Computed values

Calculations on orthorhombic NiNO₂F₆ (Cmmm) (under 1.5 GPa) with rVV10 yield a volume per atom of 11.2 Å³ per atom. When Cs2MgCl4 (Pnma) is measured, the volume is 34.72 Å³/atom (diffraction). Calculations on tetragonal Cs₂MgCl₄ (I4/mmm) with HSE06 hybrid DFT yield a volume per atom of 31.9 Å³ per atom. Calculations on cubic LaInF₆ (Fm3̄m) ((001) plane strained biaxially by +1%) with WC yield a ΔE vs. the undeformed cell of 2.518 meV atom⁻¹ and an average in-plane normal stress (+ tensile, − compressive) of 1.901 GPa. With HSE06 hybrid DFT, we obtain for triclinic ZnInGaS₃Te (P1) a theoretical energy band gap of 2.39 eV.